| Compound | Symmetry | Case | measured | Method | Remark | Result |
|---|---|---|---|---|---|---|
| Ti2TaN3 | Immm | - | - | GGA-PBEsol | - | softest optical mode frequency at q = 0 (negative if unstable) 110.1 1/cm; λ_ep 1.181; average distance an electron travels between collisions at 300 K 2.519 nm |
| CdIrF6 | R-3 | - | - | SevenNet-l3i5 (machine-learned potential) | - | K_0 16 GPa |
| magnesium silicide | Fm3̄m, #225 | uniaxially strained by +1% along [111] | unstrained Mg2Si (Fm-3m): smallest direct gap = 2.17 eV | HSE | - | calculated minimum direct band gap 2.473 eV; energy relative to the unstrained structure 0.743 meV per atom; applied uniaxial stress (σ > 0 for tension) 1.123 GPa |
| B₃N₂P | Imm2, #44 | under biaxial strain of +3.6% in the (100) plane | - | SOGGA11 | - | cell volume per atom 8.0 A^3/atom |
| Sr₂LaBiO₆ | R3̄, #148 | in the Ca₂LaBiO₆ lattice | - | HISS | - | calculated minimum direct band gap 5.625 eV |
| BaSrSn | F-43m | - | - | vdW-DF2 | - | softest optical mode frequency at q = 0 (negative if unstable) 88.12 1/cm |
| LuCuNO | P4/mmm, #123 | - | - | r²SCAN | - | density of states within about 0.2 eV of the Fermi energy 0.472 states/eV per atom; avg. Fermi velocity v_F 3.654 10⁵ m/s |
| ZnGa₄P₄S | R3m, #160 | - | - | r2SCAN+D3(BJ)-ATM | - | average high-frequency dielectric constant 8.531; direction-averaged n(0) 2.921 |
| K2SCl4IBr | I4 | - | - | PET-MAD-S 1.6 (machine-learned potential) | - | E_form -1.09 eV per atom |
| AgCuO2 | Pmna | - | - | GGA-PBEsol | - | resistivity ρ at 300 K 72.4 μΩ·cm |
| CdHg₃O₄ | Pm3̄m, #221 | - | - | r2SCAN+SOC | doubtful: it includes the strain energy of another functional's geometry | mixing energy relative to CdO and HgO in the Fm3̄m structure 5.934 meV per atom |
| Mg3BN3 | P63/mmc | +1% biaxial strain in the (11-20) plane | - | GGA-PBEsol | without LO-TO splitting | highest Γ-point phonon frequency 1801 1/cm |
| FeSeS | Pmn2₁, #31 | sheared by +2.25% between the [010] and [001] axes | - | PET-OMat-S (machine-learned potential) | - | lattice thermal conductivity (κ_xx + κ_yy + κ_zz)/3 at 300 K 23.26 W/(m·K); average lattice thermal conductivity of the isotopically pure crystal at 300 K 25.74 W/(m·K) |
| HfNbAsP | P6₃mc, #186 | - | - | GGA-PBEsol | - | density of states within about 0.2 eV of the Fermi energy 0.418 states/eV per atom; Voigt–Reuss–Hill shear modulus 88.27 GPa; modulus of elasticity (Hill average) 223.4 GPa; elastic modulus C11 236.9 GPa; elastic modulus C12 106.0 GPa; elastic modulus C13 123.1 GPa |
| B-V2O5 | C2/c | +1.5% biaxial strain in the (010) plane | unstrained V2O5 (layered V2O5 (PDF 41-1426), Pmmn): highest zone-centre phonon = 996 cm⁻¹ (powder, operando Raman spectroscopy) | GGA-PBEsol | without LO-TO splitting | highest Γ-point phonon frequency 939 1/cm |
| SbRh₃ | Pm3̄m, #221 | under biaxial strain of -2.4% in the (001) plane | - | r²SCAN | - | softest optical mode frequency at q = 0 (negative if unstable) 111.9 1/cm |
| BeCu₂SnSeS₃ | P1, #1 | 5 GPa | - | PET-MAD-S 1.6 (machine-learned potential) | - | cell volume per atom 18.0 A^3/atom |
| In₂SbAlAs₄ | R3m, #160 | - | - | r²SCAN | - | E_form -0.17 eV per atom |
| Na₂LiInBr₂Cl₄ | P1, #1 | uniaxially strained by -1.6% along [100] | - | GGA-PBEsol | - | static relative permittivity 6.6 |
| KBaV₂O₆ | Fm3̄m, #225 | - | - | HSE | - | softest optical mode frequency at q = 0 (negative if unstable) -291.8 1/cm |
| vanadium diphosphide | C2/m, #12 | - | - | MACE-MPA-0 (machine-learned potential) | - | E_form -0.62 eV per atom |
| NaAuZn2Sn | I4mm | - | - | r²SCAN | - | mass per unit volume 7.571 g/cm3; average nearest-neighbor distance ⟨d_NN⟩ 2.734 Å; lattice parameter a 4.033 Å; c-axis lattice parameter 12.66 Å; mean bond length between the Na site and its 16 nearest neighbours 3.448 Å |
| CsBiTe2 | R-3m | - | - | DFT-LDA | - | softest optical mode frequency at q = 0 (negative if unstable) 49.64 1/cm |
| ZnCdTi₄O₁₀ | Amm2, #38 | - | - | SevenNet-0 (machine-learned potential) | - | K_0 82 GPa |